{"formula": "nitronium nitrate (N2O5)", "case": "at 1 GPa", "xc": "rev-vdW-DF2", "cell volume per atom [Å³ per atom]": 11.2, "measured": "N2O5 (P63/mmc) at ambient pressure: volume = 11.89 Å³/atom (diffraction)"}
{"formula": "FePdCu2", "sg": "I-4m2", "case": "spins parallel", "xc": "LDA", "cell volume per atom [Å³ per atom]": 11.9}
{"formula": "orthorhombic AgSn4", "sg": "No. 68", "xc": "SevenNet-l3i5 (machine-learned potential)", "cell volume per atom [Å³ per atom]": 26.5}
{"formula": "Cu2InGa4", "sg": "C2/m", "case": "+1.5% biaxial strain in the (100) plane", "xc": "PET-OMAD-S (machine-learned potential)", "cell volume per atom [Å³ per atom]": 17.1}
{"formula": "tetragonal MgCdPbHgSe4", "sg": "No. 82", "case": "at 3 GPa", "xc": "HSE06", "cell volume per atom [Å³ per atom]": 29.1}
{"formula": "trigonal Cd6Ag2Ga", "sg": "No. 164", "xc": "PBEsol", "cell volume per atom [Å³ per atom]": 19.4}
{"formula": "cubic WMn4Al", "sg": "No. 216", "xc": "HSE06", "remark": "doubtful", "cell volume per atom [Å³ per atom]": 16.1}
{"formula": "orthorhombic Ti2Cu3Al", "sg": "No. 65", "xc": "r2SCAN", "cell volume per atom [Å³ per atom]": 13.9}
{"formula": "rhombohedral MoWIr6Ge8", "sg": "No. 146", "xc": "r2SCAN", "cell volume per atom [Å³ per atom]": 15.5}
{"formula": "tetragonal FeRu3", "sg": "No. 139", "xc": "SevenNet-l3i5 (machine-learned potential)", "remark": "not the ground state", "cell volume per atom [Å³ per atom]": 13.2}
{"formula": "tetragonal HfTe", "sg": "No. 109", "xc": "r2SCAN", "cell volume per atom [Å³ per atom]": 23.4}
{"formula": "cubic Hf4BP3", "sg": "No. 221", "xc": "AM05", "cell volume per atom [Å³ per atom]": 16.5}